Task: estimate the SCAN+rVV10 result for tetragonal Cs<sub>2</sub>MnCl<sub>5</sub>Br in I4mm.
Answer: electron effective mass 1.20 electron masses

Q: What does AM05 give for tetragonal SrPd<sub>2</sub>GeP in I4mm?
A: The formation energy is -0.81 eV per atom.

Task: estimate the SevenNet-0 (machine-learned potential) result for monoclinic Ta<sub>2</sub>NbRu<sub>6</sub>Pt<sub>3</sub> in C2/m (pressurized to 8 GPa) (remark: without LO-TO splitting).
Answer: highest zone-center phonon 205 cm⁻¹

Task: estimate the HSE06+D3 result for 2H-SnS2 in P-3m1 (+0.75% shear strain between [0001] and [11-20]).
Answer: computed smallest direct gap 2.825 eV, energy relative to the unstrained cell 0.025 meV/atom and shear stress 0.044 GPa
Measurements on unstrained SnS2 (CdI2 type (C6), P-3m1) find a smallest direct gap of 2.88 eV (direct transition, optical absorption).

Q: What does r2SCAN meta-GGA give for orthorhombic SrCaZr<sub>2</sub>O<sub>6</sub> in Pmc2<sub>1</sub>?
A: The computed band gap is 4.44 eV.

Task: estimate the GGA-PBEsol result for D1a WNi<sub>4</sub>.
Answer: elastic Debye temperature 438.4 K

Q: What does HSE06+D3 give for OsO4 in I-42m (at 4 GPa)?
A: The volume is 14.0 Å³ per atom.
In the lab, OsO4 (C2) at ambient pressure shows a volume of 16.43 Å³/atom (diffraction).

Task: estimate the r2SCAN meta-GGA result for Pd4Ag3 in I4/mmm (on the lattice of Au4Ag3).
Answer: mean distance to the nearest neighbour 2.862 Å and mean distance from the Pd site to its 12 nearest neighbours 2.886 Å

Q: What does MACE-MPA-0 (machine-learned potential) give for monoclinic CoCu<sub>3</sub> in C2/m?
A: The volume is 11.7 Å³ per atom.

Q: What does SCAN+rVV10 give for monoclinic CaPbCdO<sub>2</sub>Cl<sub>2</sub> in Cm?
A: The computed smallest direct gap is 3.283 eV.

Task: estimate the r2SCAN meta-GGA result for orthorhombic SrYPtGa in Amm2.
Answer: electron-phonon coupling constant λ 0.518 and electrons' mean free path at 300 K 3.464 nm

Task: estimate the r²SCAN+D3(BJ) result for triclinic Na<sub>2</sub>PtIBr<sub>5</sub> in P1.
Answer: formation energy -1.17 eV per atom

Task: estimate the LAK result for monoclinic La<sub>2</sub>AlPtGe<sub>2</sub> in Pc (remark: doubtful: it includes the strain energy of another functional's geometry).
Answer: formation energy -0.96 eV per atom

Q: What does GGA-PBEsol give for SrZnO2 in Cmcm?
A: The electron effective mass is 0.31 electron masses.

Task: estimate the HSE06 hybrid DFT result for monoclinic NaAgTl<sub>2</sub>S<sub>2</sub>Se<sub>2</sub> in C2.
Answer: hole mass (harmonic mean over directions) 0.376 m_e

Q: What does GGA-PBEsol give for tetragonal IrPd<sub>5</sub>As in P4/mmm?
A: The bulk modulus is 199 GPa.

Q: What does r²SCAN+SOC give for tetragonal Zr<sub>2</sub>AgAl in P4/mmm ([110] axis strained uniaxially by +0.5%)?
A: The mean Fermi velocity is 3.606 10⁵ m/s, the energy relative to the unstrained cell is 0.165 meV/atom and the uniaxial stress, positive in tension is 0.520 GPa.

Q: What does r2SCAN meta-GGA give for IrAgCu2Al4 in P3m1?
A: The density of states within about 0.2 eV of the Fermi level is 0.220 states/eV per atom.

Task: estimate the HISS result for tetragonal Sc<sub>2</sub>AuIn in P4/mmm (pressurized to 2 GPa).
Answer: density of states within about 0.2 eV of the Fermi level 0.352 states/eV per atom

Q: What does SG4 give for monoclinic Ti<sub>2</sub>Cu<sub>3</sub> in C2/m?
A: The volume is 13.5 Å³ per atom.
In experiments on Ti2Cu3 (I4/mmm), the volume is 13.77 Å³/atom (diffraction).

Task: estimate the TASK result for Sr2PtSe in P4/mmm (remark: doubtful).
Answer: hole mass (harmonic mean over directions) 0.580 m_e

Task: estimate the r2SCAN meta-GGA result for B4N2PAs in P3m1.
Answer: volume 9.3 Å³ per atom

Q: What does PET-OMAD-S (machine-learned potential) give for hawleyite (CdS) (uniaxial ε_[110] = +2%, ε<sub>⊥</sub> = 0)?
A: The energy relative to the unstrained cell is 2.709 meV/atom and the uniaxial stress, positive in tension is 1.736 GPa.

Task: estimate the HSE06 hybrid DFT result for rhombohedral Mg<sub>2</sub>Cd<sub>3</sub>S<sub>3</sub>Te<sub>2</sub> in R3m.
Answer: computed band gap 1.04 eV